Computed values

Calculations on ordered In0.8Ga0.2N (space group #44) with PET-OMat-S (machine-learned potential) (remark: without LO-TO splitting) yield a highest zone-center phonon frequency of 589 cm-1.
Calculations on PbSeS (space group #31) with PBEsol yield a calculated band gap of 0.31 eV.
With PBEsol, we obtain for NbPt (space group #129) a phonon-limited resistivity at 300 K of 14.2 μΩ cm.
With HSE06, we obtain for ZrPtZn2 (space group #216) a density of states within about 0.2 eV of the Fermi level of 0.304 states/eV per atom and a mean Fermi velocity of 4.273 10⁵ m/s.
With PET-OMat-S (machine-learned potential), we obtain for Rh3AuAl4 (space group #123) (remark: without LO-TO splitting) a highest zone-center phonon frequency of 374 cm-1.
With rVV10, we obtain for SnGeBi2S5 (space group #160) a formation energy of -0.45 eV/atom.
With r2SCAN, we obtain for Hf2Ti2As (space group #164) (remark: without LO-TO splitting) a highest zone-center phonon frequency of 260 cm-1.
Calculations on YZrB4 (space group P6/mmm) with OFR2 yield a formation energy of -0.86 eV/atom.
Calculations on TiTeHBr (space group #160) with PBEsol+DMFT yield a largest lasting moment of a d shell in the paramagnet of 0.055 μB and a largest instantaneous moment of a d shell of 1.549 μB.
With r2SCAN, we obtain for cubic dicalcium stannide (space group #225) a calculated smallest direct gap of 0.976 eV. Experiment gives Ca2Sn (Pnma) a band gap of 0.9 eV (298 K).
Calculations on Rb2AcYTe4 (space group P2/m) with PBEsol+SOC (remark: doubtful: it includes the strain energy of another functional's geometry) yield a formation energy of -1.38 eV/atom.
Calculations on W2Mo2SSe7 (space group P3m1) with r²SCAN+rVV10 yield a calculated smallest direct gap of 0.797 eV.
With PBEsol, we obtain for K2MgZnAs2 (space group P-4m2) a lowest optical phonon at the zone centre (negative if imaginary) of 93.24 cm⁻¹.
With LDA, we obtain for Cu2AgZn (space group #99) (remark: doubtful: it relaxed to a cell whose proportions differ from the given one's by over 8%) a density of states within about 0.2 eV of the Fermi level of 0.265 states/eV per atom and a mean Fermi velocity of 11.39 10⁵ m/s.
Calculations on ordered Cd0.25Zn0.75O (space group #115) with WC yield a calculated smallest direct gap of 0.188 eV. As measured, Cd0.25Zn0.75O (alloy, P63mc) has a band gap of 2.46 eV (film, near-band-edge luminescence).
With r2SCAN, we obtain for Au5InSb (space group P4/mmm) (on the lattice of Pd5InSb) a density of states within about 0.2 eV of the Fermi level of 0.274 states/eV per atom.